DFT results

GGA-PBEsol gives orthorhombic Fe3Ge (Cmcm) a net spin moment of 1.55 μ_B/atom. When Fe3Ge (hexagonal DO19, P63/mmc) is measured, the saturation moment per atom is 1.637 μB (5 K, VSM magnetometry).
r2SCAN meta-GGA gives triclinic ordered BaSbAs1.5P0.5 (P1) a D(E) averaged from about 0.4 eV below to about 0.4 eV above E_F of 0.082 states/eV per atom and a formation energy referenced to the C2/m phases of BaSbAs2 and BaSbP2 of 6.268 meV/atom.
r2SCAN meta-GGA gives substitutional silicon on the titanium site (Si_Ti) in δ′-dititanium nitride (I4_1/amd) (1 in 20) a D(E) averaged from about 0.4 eV below to about 0.4 eV above E_F of 0.470 states/eV per atom.
GGA-PBEsol predicts that the (110) surface of TaO (Pm-3m) (6.9 Å film) has a D(E) averaged from about 0.2 eV below to about 0.2 eV above E_F of 0.661 states/eV per atom.